First-principles data

compound & symmetry & case & method & remark & result & experimental value \\
\hline
Ba2MnZn2As2O2 & No. 139 & +1% isotropic strain within the (001) plane & HSE06 & - & net spin moment 0.55 Bohr magnetons per atom & - \\
Mo3Rh2Pt & No. 123 & - & HSE06 & - & frequency of the lowest Γ-point optical mode (negative values denote imaginary frequencies) 88.95 1/cm & - \\
Ni2CuSn & No. 139 & -1% isotropic strain within the (001) plane & LDA+SOC & - & DOS near EF (about ±0.2 eV) 0.541 states/eV per atom; mean Fermi speed 5.314 10⁵ m/s & - \\
PdNi2AgIn2 & No. 65 & - & AM05 & - & heat of formation -0.05 eV per atom & - \\
SnCuP & No. 189 & - & r²SCAN+rVV10 & - & DOS near EF (about ±0.2 eV) 0.176 states/eV per atom & - \\
La2PtPdP2 & No. 187 & - & PET-OMat-S (machine-learned potential) & - & incompressibility 107 GPa & - \\
HfH2SeS & No. 12 & - & r²SCAN+D3(BJ) & - & theoretical density 4.851 g/cm³; avg. NN distance rNN 1.847 angstrom; unit-cell edge length a 18.00 angstrom; lattice parameter b 3.695 angstrom; c-axis length 6.388 angstrom; lattice angle β of the conventional cell 110.0 deg & - \\
YRhAu2 & P4/mmm & - & HSE06 & - & computed band gap Eg 0.00 eV & - \\
Zr3Sb & No. 59 & - & PET-MAD-S 1.6 (machine-learned potential) & - & heat of formation -0.44 eV per atom & - \\
CaLiScIn & No. 216 & - & SOGGA & - & volume per atom 23.9 Å³ per atom & - \\
Al5P4As & No. 44 & - & PBEsol & - & frequency of the lowest Γ-point optical mode (negative values denote imaginary frequencies) 87.07 1/cm & - \\
CoPdCu2N & No. 123 & -1.5% isotropic strain within the (001) plane & PBEsol & doubtful & DOS near EF (about ±0.2 eV) 0.682 states/eV per atom; strain energy per atom 5.113 meV per atom & - \\
Al5In3 & No. 38 & - & PBEsol & - & theoretical density 4.721 g/cm³; avg. NN distance rNN 2.805 angstrom; unit-cell edge length a 4.304 angstrom; lattice parameter b 5.828 angstrom; c-axis length 13.44 angstrom; mean Al–neighbor distance (12 nearest neighbors) 3.120 angstrom & - \\
B19 WIr & Pmma & - & LDA & without LO-TO splitting & highest-frequency Γ mode without LO–TO splitting 193 1/cm & - \\
YInGaAlSb4 & No. 6 & - & r2SCAN & - & heat of formation -0.33 eV per atom & - \\
Mo2CuRh & No. 25 & - & PBEsol & - & intrinsic resistivity at 300 K 22.4 μΩ cm & - \\
Zr4CSb2P & P-3m1 & - & PET-OMat-S (machine-learned potential) & without LO-TO splitting & highest-frequency Γ mode without LO–TO splitting 443 1/cm & - \\
ZnTl2SiP4 & No. 121 & - & B3LYP+SOC & - & computed Eg (direct) 1.158 eV; Hill-averaged shear modulus GH 39.20 GPa; Young's modulus (Voigt–Reuss–Hill average) 97.29 GPa; second-order elastic constant C11 99.67 GPa; second-order elastic constant C12 42.14 GPa; second-order elastic constant C13 45.48 GPa & - \\
AgAlSnTe2S2 & C2 & - & LDA & doubtful & CBM effective mass 0.17 mₑ & - \\
RhNi2Co3 & No. 123 & - & PBEsol & - & DOS near EF (about ±0.2 eV) 1.326 states/eV per atom; spin polarisation of the electronic states near the Fermi level -54.57 %; Hill-averaged shear modulus GH 120.5 GPa; Young's modulus (Voigt–Reuss–Hill average) 308.9 GPa; second-order elastic constant C11 432.1 GPa; second-order elastic constant C12 100.9 GPa & - \\
SrGeN2 & No. 122 & - & PBEsol & - & heat of formation -0.67 eV per atom & - \\
Zr6ScGa2N3 & No. 12 & - & BEEF-vdW & - & DOS near EF (about ±0.4 eV) 0.783 states/eV per atom & - \\
ScZrZn4Ga2 & No. 187 & - & LDA & doubtful: it includes the strain energy of another functional's geometry & heat of formation -0.27 eV per atom & - \\
CaO & No. 136 & - & SevenNet-0 (machine-learned potential) & without LO-TO splitting & highest-frequency Γ mode without LO–TO splitting 469 1/cm & CaO (Fm-3m): highest zone-centre phonon = 295 cm⁻¹ (infrared dielectric response) \\